Calculated properties

## rhombohedral GeHfN2 in R-3m
rVV10 results
remark: without LO-TO splitting
highest Γ-point phonon frequency: 553 cm^-1

## trigonal ordered ZnSe0.75Te0.25 in P3m1
DFT-PBEsol results
remark: without LO-TO splitting
highest Γ-point phonon frequency: 236 cm^-1

## tetragonal AlScY2N4 in P4mm
PET-OMAD-S (machine-learned potential) results
remark: without LO-TO splitting
highest Γ-point phonon frequency: 784 cm^-1

## cubic ordered Sn0.125Si0.375Ge0.5 in P-43m, biaxially strained by -1% in the (001) plane
DFT-PBE results
remark: without LO-TO splitting
highest Γ-point phonon frequency: 381 cm^-1

## BeCd3O4 in Cm
MACE-MPA-0 (machine-learned potential) results
remark: without LO-TO splitting
highest Γ-point phonon frequency: 690 cm^-1

## tetragonal yttrium orthotantalate in P-4m2
MACE-MPA-0+D3(BJ) (machine-learned potential) results
remark: without LO-TO splitting
highest Γ-point phonon frequency: 672 cm^-1
measured: YTaO4 (C2/c): highest zone-centre phonon = 825 cm⁻¹ (powder, Raman at room temperature)

## Mg2CdZnO4 in P3m1, at 6 GPa
PBE+U results
remark: without LO-TO splitting
highest Γ-point phonon frequency: 640 cm^-1

## SrCdZnAs2 in P3m1, +3% biaxial strain in the (0001) plane, other dimensions held
SevenNet-l3i5 (machine-learned potential) results
remark: without LO-TO splitting
highest Γ-point phonon frequency: 154 cm^-1

## CsCl-type RuV
DFT-PBE results
remark: without LO-TO splitting
highest Γ-point phonon frequency: 73 cm^-1

## wurtzite AlAs in P63mc
LAK results
remark: without LO-TO splitting
highest Γ-point phonon frequency: 369 cm^-1
measured: AlAs (zinc blende, F-43m): highest zone-centre phonon = 363 cm⁻¹ (Raman)

## monoclinic NbLaBa2O6 in C2/m
PET-OMAD-S (machine-learned potential) results
remark: without LO-TO splitting
highest Γ-point phonon frequency: 725 cm^-1

## cubic ZnPd in Pm-3m, in the unit cell of AuZn
DFT-PBEsol results
remark: without LO-TO splitting
highest Γ-point phonon frequency: 151 cm^-1